Formula & Space group & Case & Functional & Cell volume per atom [Å3/atom] & lab value \\
\hline
monoclinic Rb$_{3}$KI$_{8}$ & Cm & - & GGA-PBEsol & 48.2 & - \\
Zr6AuAg & Pm-3 & - & GGA-PBEsol & 20.4 & - \\
tetragonal AgInSnSe$_{4}$ & I$\bar{4}$ & - & HSE & 29.1 & - \\
tetragonal LaAgSi & I4$_{1}$md & +1.2% biaxial strain in the (001) plane & r²SCAN & 24.2 & - \\
rhombohedral YbOCl & R$\bar{3}$m & at 4 GPa & rVV10 & 17.5 & - \\
Mg2CdZnS4 & R3m & - & DFT-LDA & 17.1 & - \\
Fr2MnI2Cl4 & I4/mmm & -1% biaxial strain in the (001) plane & HSEsol & 33.5 & - \\
trigonal PbCd$_{2}$SeTe$_{2}$ & P3m1 & - & vdW-DF2 & 32.3 & - \\
trigonal SnSeTe & P$\bar{3}$m1 & +3% biaxial strain in the (0001) plane & DFT-LDA & 26.4 & - \\
monoclinic CuHg$_{2}$GaTe$_{3}$S & Cm & +1.2% biaxial strain in the (001) plane & GGA-PBEsol & 28.2 & - \\
tetragonal Ca$_{2}$MgNBi & P4/mmm & - & r²SCAN & 21.2 & - \\
tetragonal SnGe$_{6}$Si & I$\bar{4}$ & - & DFT-LDA & 23.2 & - \\
orthorhombic BaHgZn$_{2}$Ga & Imm2 & at 2 GPa & r2SCAN+SOC & 22.5 & - \\
TiMo7 & P4/mmm & - & r2SCAN+D3(BJ)+SOC & 15.4 & - \\
SrTiPt2Al & I-4m2 & - & r2SCAN-L & 20.4 & - \\
h-MgO & - & at 2 GPa & GGA-PBEsol & 10.9 & MgO (Fm-3m) at ambient pressure: volume = 9.35 Å³/atom (300 K, diffraction) \\
β-BaZrP$_{2}$O$_{8}$ & - & - & SevenNet-0+D3(BJ) (machine-learned potential) & 15.3 & - \\
tetragonal TaW$_{7}$ & P4/mmm & - & MACE-MPA-0 (machine-learned potential) & 16.3 & - \\
RbTlHfF6 & P312 & - & GGA-PBEsol & 21.7 & - \\
tetragonal ScNbMoGa & P4mm & +1% biaxial strain in the (110) plane & HISS & 17.7 & - \\
BaCaAg2Sn2 & Imm2 & -2.25% biaxial strain in the (100) plane & r2SCAN+SOC & 26.7 & - \\
cubic Au$_{2}$S & Pn$\bar{3}$m & +0.8% uniaxial strain along [111] & CHGNet 0.3.0 (machine-learned potential) & 25.9 & unstrained Au2S (Pn-3m): volume = 21.09 Å³/atom (diffraction) \\
monoclinic Ge$_{3}$SiC$_{4}$ & Pm & - & SOGGA & 11.8 & - \\
orthorhombic Sr$_{2}$ZnSbBi & Cmc2$_{1}$ & - & PET-OMat-S (machine-learned potential) & 33.7 & - \\
BeZn3S2Se2 & R3m & - & GGA-PBEsol & 19.4 & - \\
monoclinic MgThIBr$_{5}$ & Cm & - & HSE06+D3(BJ) & 34.2 & - \\
tetragonal YCuOSe & P4/nmm & at 10 GPa & N12 & 14.3 & - \\
permingeatite (Cu$_{3}$SbSe$_{4}$) & - & - & vdW-DF3-opt1 & 22.4 & volume = 22.59 Å³/atom (diffraction) \\
cubic SrMgIn$_{2}$ & Fm$\bar{3}$m & - & optPBE-vdW & 28.4 & - \\
K2NiF4-type Ba$_{2}$SnO$_{4}$ & - & -1.6% biaxial strain in the (001) plane & rigid-ion Morse (force field) & 16.0 & unstrained Ba2SnO4 (I4/mmm): volume = 16.17 Å³/atom (diffraction) \\
cubic Pd$_{2}$AgZn & Fm$\bar{3}$m & at 12 GPa & BEEF-vdW & 14.7 & - \\
NbZr2TiN4 & Pmm2 & - & SevenNet-l3i5 (machine-learned potential) & 11.2 & - \\